DFT results

We ran r2SCAN on GaCo(10-10) in P-31m, no. 162 and found that its workfunction is 4.57 eV. When InBr in Cmcm is calculated with r2SCAN, the calculated min. direct gap is 1.64 eV. Experiment gives it a smallest direct gap of 2.33 eV (2 K, polarised reflection). We ran r2SCAN on Sc2SbS in Pnma and found that its volume is 22.1 Å³ per atom. We ran HSE06 on ScSbSe2S in Pnma, no. 62 (carriers: electrons) and found that its smallest vertical energy difference, up to 5 eV, between the electron band and the next band near the conduction band edge in HSE06 is 0.00 eV. We ran r2SCAN on V2TaO4F2(110) in P42/mnm, no. 136 and found that its surface energy γ is 0.88 J/m2. When Zr2SrBaSeS5 in P21/m, no. 11 is calculated with r²SCANh, the volume is 24.4 Å³ per atom. We ran HSE06 on Pa3AgN4S2 in R3m, no. 160 and found that its volume is 17.0 Å³ per atom. We ran r²SCAN+rVV10 on AuIr9Zr10Ge2Sb8 in Cm, no. 8 and found that its enthalpy of formation is -1.02 eV atom⁻¹.